First-principles data

Within PBE, InGaAlP3 (space group P3m1) (-1% biaxial strain in the (0001) plane) is found to have a hole eff. mass (directional harmonic avg.) of 0.262 m₀.

YScN2 (space group P4/mmm) was studied in WC (remark: without LO-TO splitting), where its highest phonon wavenumber at q = 0 (without LO–TO splitting) equals 526 1/cm.

DyLaRu6C4 (space group P6/mmm) (+3.6% biaxial strain in the (11-20) plane, other dimensions held) was studied in r2SCAN, where its calculated energy gap equals 0.00 eV.

Within PBE, lutetium tantalate (space group P2_1) is found to have an enthalpy of formation of -3.17 eV/atom.

Ge3SiO8 (space group Cmmm) (+1% biaxial strain in the (001) plane) was studied in PBEsol, where its static relative permittivity equals 14.0.

indium arsenide (+2.25% biaxial strain in the (110) plane, other dimensions held) was studied in PBEsol+D3(BJ)-ATM, where its total energy per atom referenced to zero strain equals 11.72 meV/atom and its average in-plane stress (tensile positive) equals 2.892 GPa.

Al2GaAs3 (space group I-4m2) was studied in LDA, where its CBM effective mass equals 0.10 m₀.

Cd2SSe (space group R3m) (+0.5% biaxial strain in the (0001) plane) was studied in PBE, where its a-axis lattice constant equals 4.309 angstrom, its length of lattice vector c equals 83.79 angstrom, its mass density equals 4.966 g/cm3, its nearest-neighbor distance averaged over all atoms equals 2.611 angstrom, its smallest first-neighbour distance of cadmium equals 2.569 angstrom and its maximum first-shell Cd–neighbour separation r_max equals 2.685 angstrom.

Cd3MgCo2O6 (space group P31m) was studied in PBEsol (remark: not the ground state), where its magnetic moment equals 0.51 μ_B/atom.

rocksalt lead selenide (space group Fm-3m) was studied in PBEsol, where its modulus of rigidity (Hill average) equals 30.12 GPa, its isotropic Young's modulus in the Voigt–Reuss–Hill (VRH) scheme equals 76.19 GPa, its single-crystal elastic constant C11 equals 139.5 GPa, its single-crystal elastic constant C12 equals 11.21 GPa, its single-crystal elastic constant C44 equals 17.17 GPa and its Poisson's ratio (Voigt–Reuss–Hill average) equals 0.265. When PbSe (Fm-3m) is measured, the shear modulus is 25.4 GPa, the Young's modulus is 65.2 GPa (300 K, ultrasonic pulse-echo), the C11 is 123.7 GPa (rock salt, 298 K), the C12 is 19.3 GPa (300 K), the C44 is 15.91 GPa (298 K) and the Poisson's ratio is 0.27 (polycrystal).

Within SevenNet-l3i5 (machine-learned potential), LiNbO3-type InFeO3 (space group R3c) (-1% biaxial strain in the (11-20) plane) (remark: not the ground state) is found to have an average volume per atom of 11.7 A^3/atom. In the lab, unstrained InFeO3 (P63/mmc) shows a volume of 11.67 Å³/atom (296 K, diffraction).

Ge7C (space group Pmn2_1) was studied in PBEsol, where its average volume per atom equals 19.7 A^3/atom.